At the DFT (PBE) level, beta-Si3N4 shows an E_form of -1.1 eV atom⁻¹. As measured, it has a formation enthalpy of -828 kJ/mol (powder, 298.15 K, fluorine combustion calorimetry).

At the PET-OMAD-S (machine-learned potential) level, Ba2Ag2CS in P-6m2, No. 187 shows an E_form of -0.1 eV atom⁻¹.

At the DFT (PBEsol) level, PtNi3Pb2Si2 in Pm, No. 6 (remark: doubtful: it includes the strain energy of another functional's geometry) shows an E_form of -0.3 eV atom⁻¹.

According to DFT-LDA, GeSnO2 in P4mm, No. 99 (remark: doubtful: it includes the strain energy of another functional's geometry) has an E_form of -1.4 eV atom⁻¹.

At the r²SCAN+rVV10 level, Hf2Zr2SnS10 in P-3m1, No. 164 (remark: doubtful: it includes the strain energy of another functional's geometry) shows an E_form of -1.6 eV atom⁻¹.

At the DFT (PBEsol) level, Zr8C3N5 in C2/m, No. 12 (ordering with C2/m symmetry, 46% of pairs unlike) shows an E_form of -1.6 eV atom⁻¹.

At the PBE+D3(BJ) level, Mo4S3Se2Te3 in Pm shows an E_form of -0.6 eV atom⁻¹.

According to r²SCAN+rVV10, ScAsSe2Te in R3m, No. 160 (remark: doubtful: it includes the strain energy of another functional's geometry) has an E_form of -1.0 eV atom⁻¹.

At the DFT (PBEsol) level, NaAuBr2 in R-3m shows an E_form of -0.7 eV atom⁻¹.

At the SevenNet-l3i5 (machine-learned potential) level, TmAg2B2C in I4/mmm, No. 139 shows an E_form of 0.0 eV atom⁻¹.

At the r²SCAN+SOC level, ThRu2Ge2 in I4/mmm, No. 139 (remark: doubtful: it includes the strain energy of another functional's geometry) shows an E_form of -0.7 eV atom⁻¹.

According to DFT (r2SCAN), Te2Ta2Se9 in Fdd2, No. 43 (remark: doubtful: it includes the strain energy of another functional's geometry) has an E_form of -0.3 eV atom⁻¹.